{"compound": "orthorhombic AgAuLa4Mg6", "space_group": "Fmm2, no. 42", "method": "SevenNet-l3i5 (machine-learned potential)", "remark": "doubtful: it relaxed to a cell whose proportions differ from the given one's by over 8%", "ΔEf [eV per atom]": -0.25}
{"compound": "tetragonal BeHg3S4", "space_group": "I-42m, no. 121", "method": "DFT-LDA", "remark": "doubtful: it includes the strain energy of another functional's geometry", "ΔEf [eV per atom]": -0.48}
{"compound": "antiperovskite AlCTi3", "method": "DFT-LDA", "ΔEf [eV per atom]": -0.65}
{"compound": "orthorhombic PdRb2SSe", "space_group": "Imm2, no. 44", "method": "r²SCAN", "ΔEf [eV per atom]": -1.06}
{"compound": "TiTa2C2", "space_group": "Immm", "method": "r²SCAN+rVV10", "ΔEf [eV per atom]": -0.77}
{"compound": "rhombohedral Hg2Pb2SeTe3", "space_group": "R-3m, no. 166", "method": "r²SCAN", "ΔEf [eV per atom]": -0.26}
{"compound": "tetragonal MoSc2Si5", "space_group": "I4mm, no. 107", "method": "r²SCAN", "ΔEf [eV per atom]": -0.22}
{"compound": "tetragonal BiSn2Sr", "space_group": "P4/mmm, no. 123", "method": "HSE", "ΔEf [eV per atom]": -0.38}
{"compound": "hexagonal AcRbS2", "space_group": "P6_3/mmc, no. 194", "method": "optB86b-vdW", "ΔEf [eV per atom]": -2.05}
{"compound": "cubic AlF6La", "space_group": "Fm-3m, no. 225", "method": "PET-MAD-S 1.6 (machine-learned potential)", "ΔEf [eV per atom]": -4.10}
{"compound": "In4Al2NSb5", "space_group": "Pm", "method": "MS-B86bl", "ΔEf [eV per atom]": 0.05}
{"compound": "orthorhombic Al2Ru3Ti", "space_group": "Cmmm, no. 65", "method": "BEEF-vdW", "ΔEf [eV per atom]": -0.73}
{"compound": "monoclinic Ba4S8SiSn", "space_group": "Pm, no. 6", "method": "PET-OMat-S (machine-learned potential)", "ΔEf [eV per atom]": -1.52}
{"compound": "orthorhombic Sb2Se3", "space_group": "Pnma", "method": "r²SCAN+D3(BJ)", "ΔEf [eV per atom]": -0.29, "lab value": "formation enthalpy = -127.6 kJ/mol (orthorhombic, 298 K)"}
{"compound": "BaSnF6", "space_group": "R-3m", "method": "r²SCAN", "ΔEf [eV per atom]": -3.36}
{"compound": "tetragonal Al5Rh4Ru", "space_group": "P4/mmm, no. 123", "method": "GGA-PBEsol", "ΔEf [eV per atom]": -1.02}
{"compound": "orthorhombic Fe6InPb5", "space_group": "Imm2, no. 44", "method": "PET-OMat-S (machine-learned potential)", "ΔEf [eV per atom]": 0.30}
{"compound": "rhombohedral CaO6SnY2", "space_group": "R3, no. 146", "method": "WC", "remark": "doubtful: it includes the strain energy of another functional's geometry", "ΔEf [eV per atom]": -2.97}
{"compound": "tetragonal Ca2F2GeTe2", "space_group": "P-4m2, no. 115", "method": "r²SCAN", "ΔEf [eV per atom]": -2.24}
{"compound": "Hf4SnPbAs6", "space_group": "I-42m", "method": "r²SCAN", "ΔEf [eV per atom]": -0.60}
{"compound": "orthorhombic CrMoTi", "space_group": "Imma, no. 74", "method": "DFT-LDA", "remark": "doubtful: it includes the strain energy of another functional's geometry", "ΔEf [eV per atom]": 0.00}
{"compound": "hexagonal B4HfSc", "space_group": "P6/mmm, no. 191", "system": "superlattice with 2/2 periodicity", "method": "PET-OMAD-S (machine-learned potential)", "ΔEf [eV per atom]": -0.98}
{"compound": "trigonal K3RbS4Tl4", "space_group": "P3m1, no. 156", "method": "DFT-LDA", "ΔEf [eV per atom]": -0.80}
{"compound": "HfPdZn2", "space_group": "P4/mmm", "method": "HSE", "ΔEf [eV per atom]": -0.35}
{"compound": "tetragonal Ca4GaSb", "space_group": "P4/mmm, no. 123", "method": "HSE", "remark": "doubtful: it includes the strain energy of another functional's geometry", "ΔEf [eV per atom]": -0.65}
{"compound": "B2 CoHf", "space_group": "Pm-3m, no. 221", "method": "MACE-MPA-0 (machine-learned potential)", "remark": "not the ground state", "ΔEf [eV per atom]": -0.39, "lab value": "formation enthalpy = -85.6 kJ/mol, or -0.4436 eV/atom (298 K, direct synthesis calorimetry)"}
{"compound": "hexagonal BGeMo2", "space_group": "P6_3/mmc, no. 194", "method": "SG4", "ΔEf [eV per atom]": -0.32}
{"compound": "Sc2Au3Zn", "space_group": "P-3m1", "method": "HSE", "ΔEf [eV per atom]": -0.70}
{"compound": "hexagonal AgAl2PtTi2", "space_group": "P-6m2, no. 187", "method": "PET-OMAD-S (machine-learned potential)", "ΔEf [eV per atom]": -0.55}
{"compound": "Ag2HPS4", "space_group": "P1", "method": "DFT-LDA", "remark": "doubtful: it includes the strain energy of another functional's geometry", "ΔEf [eV per atom]": -0.26}
{"compound": "monoclinic Ga2S2Se3", "space_group": "Cm, no. 8", "method": "DFT-LDA", "ΔEf [eV per atom]": -0.38}
{"compound": "monoclinic AsBiP2Sn2Zn2", "space_group": "C2, no. 5", "method": "GGA-PBEsol", "ΔEf [eV per atom]": -0.06}